Experimentally, unstrained TeO2 (alpha-TeO2 (paratellurite), P41212) has a smallest direct gap of 3.79 eV (powder, diffuse reflectance spectroscopy). PBE+D3 gives γ-TeO₂ (P2₁2₁2₁) ((001)-plane biaxial strain: -1.5%) a calculated direct gap E_g,dir of 3.029 eV.